La3MgO in Pm-3m, #221 by r2SCAN, with independent particles → film k at 193 nm 1.36, n_film(193 nm) 1.10, thickness giving an optical density (OD) of 3 at a wavelength of 193 nm 82 nm
Ag2ZnSiTe4 in I-42m, #121 by HSE06+D3 → net magnetic moment μ 0.00 μB per atom
BaCeO3 (barium cerium oxide) in Pnma, #62 by HSE06 → volume per atom 16.9 Å³ per atom; vs observed: volume = 17.11 Å³/atom (diffraction)
Zn3SeS2 in P3m1, #156 by HSE06 → volume per atom 21.0 Å³ per atom
Hf2ZrN4 in Cmcm, #63 by r2SCAN with independent particles and HSE06's gap, at long wavelengths → zero-frequency birefringence at the independent-particle level 0.391, static refractive index in the independent-particle approximation 3.10
Sr(N3)2 (strontium diazide) in Fddd, #70, temperature: 100 by r2SCAN → lattice thermal conductivity along [001] at 100 K obtained by solving the BTE with r2SCAN force constants 5.72 W/m-K
CdGeAsP in I212121, #24 by HSE06 → theoretical bandgap energy 1.05 eV
Ga4SnO8 in C2/m, #12 by r2SCANh → heat of formation -2.05 eV atom⁻¹
NaCuTe in P4/nmm, #129 by HSE06 → theoretical E_g (direct) 1.68 eV
Y2MgPd2 in P4/mbm, #127 by r2SCAN → volume per atom 22.2 Å³ per atom
Hg2Ge2AsP3 in C2, #5 by HSE06 → theoretical bandgap energy 0.50 eV
ZnO in F-43m by r2SCAN+rVV10 → volumetric mass density 5.78 g cm⁻³, decomposition energy ΔE_d (compound minus competing phases) 9 meV atom⁻¹, cohesive energy 3.92 eV atom⁻¹; vs observed: ZnO (P63mc): cohesive energy = 3.78 eV per atom (printed per chemical bond, four bonds per atom pair); ZnO (wurtzite, P63mc): density = 5.67 g/cm³ (300 K)